Crystal & Symmetry & System & experimental value & Method & Remark & Result \\
\hline
InGaAl₄As₆ & P3m1 & Se_As center (site 1 of 6), 1 in 24 & - & TASK & - & calculated maximum gap around the Fermi energy 1.293 eV; calculated HOMO-LUMO gap 0.000 eV \\
monoclinic B$_{6}$P$_{3}$AsSb$_{2}$ & Cm, monoclinic & antimony-site selenium (site 2 of 2), 1 out of 12 & - & PBE0-1/3 & - & calculated maximum gap around the Fermi energy 0.612 eV; calculated HOMO-LUMO gap 0.000 eV \\
geikielite (MgTiO$_{3}$) & - & titanium-site lead, 1 out of 8 & undoped MgTiO3 (geikielite, R-3): band gap 3.7 eV & DFT-HSE06 & - & calculated maximum gap around the Fermi energy 4.723 eV; calculated HOMO-LUMO gap 4.723 eV \\
monoclinic ordered WS$_{0.75}$Se$_{1.25}$ & Pm, monoclinic & tungsten-site tantalum (site 3 of 4), with 12.5% tantalum & - & DFT (LDA) & - & calculated maximum gap around the Fermi energy 0.516 eV; calculated HOMO-LUMO gap 0.000 eV \\
monoclinic ordered Mg$_{0.25}$Cd$_{0.25}$Zn$_{0.5}$Se & Cm, monoclinic & - & - & evGW@r²SCAN & - & calculated maximum gap around the Fermi energy 2.571 eV; calculated HOMO-LUMO gap 2.571 eV \\
orthorhombic CdZn$_{5}$Se$_{6}$ & C222, orthorhombic & zinc-site iron (site 1 of 3), 1 out of 10 & undoped CdZn5Se6 (alloy, F-43m): band gap 2.43 eV (295 K, free-exciton photoluminescence) & DFT (LDA) & doubtful & calculated maximum gap around the Fermi energy 0.482 eV \\
trigonal InAl$_{2}$As$_{2}$Sb & P3m1, trigonal & indium-site zinc (next to 1 As and 3 Sb), 1 out of 8 & - & r²SCAN0 & - & calculated maximum gap around the Fermi energy 0.324 eV; calculated HOMO-LUMO gap 0.000 eV \\
cubic NbOsSb & F$\bar{4}$3m, cubic & neutral osmium vacancy, 24-site supercell & - & MS1 & doubtful: the moment doesn't fit the electron count, so bands are partly filled on this k-mesh & calculated maximum gap around the Fermi energy 0.406 eV; calculated HOMO-LUMO gap 0.000 eV \\